When the (110) B1 ZrN surface (thickness t = 16.3 Å) is calculated with GGA-PBEsol, the workfunction is 2.91 eV. In experiments on ZrN (Fm-3m), the work function is 3.9 eV.
We ran GGA-PBE on the (001) Ca3In2As4 surface (Pnnm) (thickness t = 8.7 Å) and found that its E_vac − E_VBM is 4.04 eV.
When a neutral P interstitial in GaAlPAs (R3m) (28-atom cell, from the pure elements) is calculated with SevenNet-0+D3(BJ) (machine-learned potential), the defect formation enthalpy ΔHf is 2.06 eV.
When Cd2In3AlO8 (R-3m) is calculated with HSE06@PBE, the computed bandgap is 2.66 eV.
We ran GGA-PBE on the (001) CoCu2 surface (I4/mmm) (thickness t = 16.9 Å) and found that its average nearest-neighbor distance ⟨dNN⟩ is 2.497 Å, its slab thickness between the outermost nuclei is 14.91 Å and its min. internuclear distance is 2.497 Å.
We ran r²SCAN on the (100) NbVO5 surface (Pmn21) (thickness t = 7.4 Å) and found that its electron affinity (EA) is 4.97 eV.
We ran rev-vdW-DF2 on a 2D sheet of BN (Fmm2) (3L) and found that its computed bandgap is 3.79 eV. In the lab, BN (hexagonal, trilayer, P63/mmc) shows a band gap of 6.2 eV (few layers, doped, 3 layers, 4.7 K, scanning tunnelling spectroscopy).
We ran GGA-PBE on the (001) EuS surface (Fm-3m) (thickness t = 11.4 Å) and found that its highest spin magnetic moment among all atomic sites is 6.770 Bohr magnetons.
When the (11-20) alpha-GeTe surface (R3m) (thickness t = 4.2 Å) is calculated with LAK, the electron affinity (EA) is 4.03 eV. Measurements on GeTe (R3m) find an electron affinity of 4.2 eV (2e+20 carriers per cm³, from Al-Al2O3-GeTe junction, tunnelling).
When a sheet of alpha-SnSe (Pnma) (3 layers) is calculated with HSE06@PBE, the E_vac − E_VBM is 4.64 eV. As measured, SnSe (orthorhombic (GeS-type, Pnma)) has an ionisation energy of 4.92 eV ((100) face, XPS secondary cut-off).
When the (100) Te8Se surface (C2) (thickness t = 14.8 Å) is calculated with DFT-LDA (remark: doubtful: it includes the strain energy of another functional's geometry), the surface energy γ is 0.29 J/m^2.
We ran GGA-PBEsol on the (110) chalcopyrite CuInSe2 surface (thickness t = 6.1 Å) and found that its E_vac − E_VBM is 5.16 eV. When CuInSe2 (I-42d) is measured, the ionisation energy is 5.65 eV (single crystal, (011) face, photoelectron spectroscopy).
We ran MACE-MPA-0 (machine-learned potential) on a neutral O vacancy in rutile SnO2 (P42/mnm) (24-atom cell, Sn-rich) and found that its defect formation enthalpy ΔHf is 1.61 eV.
We ran GGA-PBE on the (10-10) surface of RuAl2 (P-3m1) (19.8 Å film) (remark: doubtful: it includes the strain energy of another functional's geometry) and found that its surface energy γ is 1.59 J/m^2.
When a 2D sheet of Sb2Te3 (Pnma) (2L) is calculated with PBE+D3(BJ), the computed bandgap is 0.53 eV. Experimentally, bulk Sb2Te3 (rhombohedral, R-3m) has a band gap of 0.3 eV.
When AgIn (C2/m) is calculated with DFT-LDA, the density of states N(E) averaged over approximately EF ± 0.2 eV is 0.334 states/eV per atom and the avg. Fermi velocity vF is 11.79 10⁵ m/s.